Computed values

Zr2VFe3 in R-3m, W substituting for Zr, 1 in 8 by r²SCAN (remark: doubtful) → lattice constant a 5.059 Å, lattice constant c 12.23 Å, mean distance from the doped site to its 16 nearest neighbours 2.952 Å, change in volume per atom -1.983 %
Zr4C2SbAs in P-6m2 by r²SCAN → lattice constant a 3.462 Å, lattice constant c 13.30 Å
In6P5As in Pmm2, orthorhombic, Ru dopant on an In site (site 4 of 4), substitution level 1/12 by r²SCAN → lattice constant a 4.183 Å, lattice constant b 12.45 Å, lattice constant c 5.898 Å, mean distance from the doped site to its 4 nearest neighbours 2.326 Å, change in volume per atom -2.281 %
Cd2HgSe3 in R3, In substituting for Cd (site 1 of 2), 1 in 8 by r²SCAN → lattice constant a 7.601 Å, lattice constant c 21.25 Å, mean distance from the doped site to its 4 nearest neighbours 2.649 Å, change in volume per atom 1.491 %
Pd3In7 in Im-3m, cubic by r²SCAN → lattice constant a 9.498 Å [experimental value: a = 9.432 Å (single crystal, single-crystal X-ray diffraction)]
Ba2Pt3PdGa4 in C222, Sn substituting for Ga (site 2 of 3), 1 in 12 by GGA-PBEsol → lattice constant a 6.359 Å, lattice constant b 6.373 Å, lattice constant c 10.22 Å, mean distance from the doped site to its 4 nearest neighbours 2.684 Å, change in volume per atom 1.226 %
cubic Laves phase YCo2, Sr dopant on an Y site, 6.25% Sr doping by GGA-PBEsol → lattice constant a 7.074 Å, mean distance from the doped site to its 16 nearest neighbours 3.003 Å, change in volume per atom 0.558 %
Ba2MgBi2 in Cmc2_1, orthorhombic, As dopant on a Bi site (8-fold site), substitution level 1/12 by r²SCAN → lattice constant a 4.987 Å, lattice constant b 18.73 Å, lattice constant c 8.544 Å, mean distance from the doped site to its 8 nearest neighbours 3.368 Å, change in volume per atom -1.759 %
SrRuP2O8 in C2/m, Si substituting for P, 1 in 6 by r²SCAN → lattice constant a 7.995 Å, lattice constant b 5.235 Å, lattice constant c 7.422 Å, mean distance from the doped site to its 4 nearest neighbours 1.623 Å, change in volume per atom 0.715 %
Li2SiO3 in Cmc2_1, orthorhombic, Al dopant on a Si site, substitution level 1/6 by r²SCAN → lattice constant a 9.307 Å, lattice constant b 5.395 Å, lattice constant c 4.697 Å, mean distance from the doped site to its 4 nearest neighbours 1.745 Å, change in volume per atom 1.119 %
Y3SbO7 in Cmcm, orthorhombic, Ir dopant on a Sb site, substitution level 1/4 by HSE → lattice constant a 7.405 Å, lattice constant b 10.46 Å, lattice constant c 7.417 Å, mean distance from the doped site to its 6 nearest neighbours 1.951 Å, change in volume per atom -0.531 %
SrIrZn2 in P6_3/mmc, hexagonal, Li dopant on a Zn site, substitution level 1/16 by r²SCAN → lattice constant a 4.310 Å, lattice constant c 10.68 Å, mean distance from the doped site to its 6 nearest neighbours 2.591 Å, change in volume per atom -0.112 %
SrAl4O7 in C2/c by HSE → lattice constant a 13.08 Å, lattice constant b 9.032 Å, lattice constant c 5.547 Å [experimental value: a = 13.039, b = 9.011, c = 5.536 Å (crystal structure refinement, on the paper's own axes)]
W3MoS4Se2Te2 in P3m1, trigonal, As dopant on a S site (site 4 of 4), substitution level 1/16 by r2SCAN+D3(BJ) → lattice constant a 3.289 Å, lattice constant c 25.88 Å, mean distance from the doped site to its 3 nearest neighbours 2.546 Å, change in volume per atom -0.228 %
chalcopyrite CuInS2 in I-42d, Ca substituting for Cu, 1 in 8 by r²SCAN → lattice constant a 5.609 Å, lattice constant c 11.29 Å, mean distance from the doped site to its 4 nearest neighbours 2.667 Å, change in volume per atom 4.604 %
MgCdZn2O4 in Cmmm, Cl substituting for O (next to 2 Cd, 2 Mg and 2 Zn), 1 in 16 by r²SCAN → lattice constant a 6.516 Å, lattice constant b 8.634 Å, lattice constant c 3.225 Å, mean distance from the doped site to its 6 nearest neighbours 2.534 Å, change in volume per atom 8.461 %
Ba2LaRuO6 in R-3, rhombohedral by r²SCAN → lattice constant a 6.083 Å, lattice constant c 14.68 Å
Pt4NiCu4, (001)-oriented film, ~7 Å thick, indexed on the ordered crystal's axes by GGA-PBEsol → lattice constant a 8.014 Å, mean distance to the nearest neighbour 2.551 Å, height between the outermost atoms 5.420 Å
NaCl-type LuS by GGA-PBEsol → lattice constant a 5.306 Å [experimental value: a = 5.355 Å (NaCl type, 298 K)]
SrGa2Se2Te2 in Cccm, orthorhombic, Sb dopant on a Se site, substitution level 1/8 by r²SCAN → lattice constant a 6.618 Å, lattice constant b 11.42 Å, lattice constant c 11.51 Å, mean distance from the doped site to its 2 nearest neighbours 2.625 Å, change in volume per atom 1.012 %
Cs2SCl4Br2 in I4/mmm, tetragonal by HSE → lattice constant a 7.612 Å, lattice constant c 10.37 Å, density 3.315 g/cm³, mean distance to the nearest neighbour 2.672 Å, shortest distance between two atoms 2.314 Å
Cd5SeTe4 in Cm, S substituting for Te (site 2 of 2), 1 in 12 by r²SCAN → lattice constant a 7.865 Å, lattice constant b 22.73 Å, lattice constant c 4.546 Å, mean distance from the doped site to its 4 nearest neighbours 2.586 Å, change in volume per atom -2.117 %
Ga3AlP2As2 in Fmm2, orthorhombic by r²SCAN → lattice constant a 7.865 Å, lattice constant b 7.866 Å, lattice constant c 11.13 Å
K2LiGaF6 in Fm-3m, cubic, Ag dopant on a K site, substitution level 1/6 by HSE → lattice constant a 7.976 Å, mean distance from the doped site to its 12 nearest neighbours 2.802 Å, change in volume per atom -1.060 %